According to PET-OMAD-S+D3(BJ) (machine-learned potential), tetragonal scheelite BiVO4 (ε_biax = -1.5% in the (110) plane) has a volume of 12.1 Å^3/atom. In experiments on unstrained BiVO4 (Pbcn), the volume is 13.51 Å³/atom (diffraction).